DFT results

Crystal  Case  observed  Theory  Result
tetragonal Ca₃Mn₂O₇  -  Ca3Mn2O7 (Cmc21): band gap = 1.29 eV (polycrystal, 295 K, diffuse reflectance)  r2SCAN+DMFT at 600 K, paramagnetic  largest instantaneous local moment along one axis by DMFT 3.05 μB; paramagnet's largest lasting local moment along one axis by DMFT 2.85 μB; paramagnet's gap by DMFT 2.1 eV
tetragonal perovskite KCrF₃  transition: Néel  Curie-Weiss temperature = 5 K (tetragonally distorted perovskite)  HSE06 fit to orders  mean-field Néel temperature by the fit to orders in HSE06 95 K; Curie-Weiss temperature by the fit to orders in HSE06 40 K; magnon bandwidth by the fit to orders in HSE06 21 meV; magnon speed by the fit to orders in HSE06 2.6 km/s